r2SCAN run on KInP2S7 (C2), +1.5% biaxial strain in the (010) plane finished: lattice constant a = 8.924 Å, lattice constant b = 10.00 Å, lattice constant c = 6.526 Å, density = 2.541 g/cm³, mean distance to the nearest neighbour = 2.209 Å, shortest distance from P to its first shell of neighbours = 2.009 Å; vs experimental value: KInP2S7 (C2): a = 8.751, b = 9.969, c = 6.315 Å (X-ray diffraction on a twinned crystal, on the paper's own axes); unstrained KInP2S7 (phase not stated): density = 2.686 g/cm³ (single crystal, calculated from X-ray cell)
PBEsol run on calcium titanium tin oxide Ca2TiSnO6 (P4/mmm) finished: energy of formation = -2.66 eV/atom